Simulation summary

We ran r2SCAN meta-GGA on UNi2Si3 in I4/mmm, tetragonal and found that its atomic volume is 15.1 Å3/atom.
We ran HSE06 hybrid DFT on AgBr in P42/mmc and found that its atomic volume is 31.2 Å3/atom. Experimentally, AgBr (Fm-3m) has a volume of 24.04 Å³/atom (diffraction).
When CdGeO3 (cadmium metagermanate) in P21/c, monoclinic is calculated with r2SCAN meta-GGA, the atomic volume is 14.8 Å3/atom. Measurements on CdGeO3 (C2/c) find a volume of 13.41 Å³/atom (diffraction).
We ran r2SCAN+rVV10 on Sr3VN3 in Cmcm, orthorhombic and found that its atomic volume is 18.5 Å3/atom.